Gd6Cu2ZnAg3 (I4mm) / PBEsol / volume: 22.3 Å^3/atom
Mg4LaGe3 (P4/mmm) / PET-OMat-S (machine-learned potential) / volume: 22.4 Å^3/atom
In4SnTe4 (Pa-3) / PET-MAD-S 1.6 (machine-learned potential) / volume: 34.6 Å^3/atom
Ga4N3P (Amm2) / PET-OMat-S (machine-learned potential) / volume: 13.9 Å^3/atom
C18H10F3NO6S4 (P-1), pressurized to 3 GPa / HSE06+D3(BJ) (remark: doubtful: the cell isn't fully relaxed) / volume: 10.0 Å^3/atom; vs experiment: C18H10F3NO6S4 (P-1) at ambient pressure: volume 11.74 Å³/atom (300 K, diffraction)
K2IrBr6 (Fm-3m) / PET-OMat-S (machine-learned potential) / volume: 32.1 Å^3/atom
RhCuSn3 (I4mm) / PBEsol / volume: 19.4 Å^3/atom
SiGe5 (P21/m) / MACE-MPA-0 (machine-learned potential) / volume: 22.8 Å^3/atom
BaIr2Sn5 (Immm) / r²SCAN / volume: 25.3 Å^3/atom
Ge2Si3C7 (Amm2), pressurized to 3 GPa / optPBE-vdW / volume: 13.1 Å^3/atom
Co6AlGaSi4 (P6/mmm) / PBEsol / volume: 12.6 Å^3/atom
Ti12FeCo3 (C2/m), biaxially strained by -3% in the (001) plane / PET-OMat-S (machine-learned potential) / volume: 14.5 Å^3/atom
CsK2Au3C6 (C2/m) / HSE06 / volume: 26.7 Å^3/atom
Ne (neon) (Im-3m) / HSE06+D3 (remark: doubtful: two programs disagree under rVV10) / volume: 18.1 Å^3/atom
Fe3Pd4Si (I4/mmm) / HSE06 (remark: not the ground state) / volume: 14.2 Å^3/atom
PtTaBr6 (C2/m) / r2SCAN+rVV10 / volume: 29.1 Å^3/atom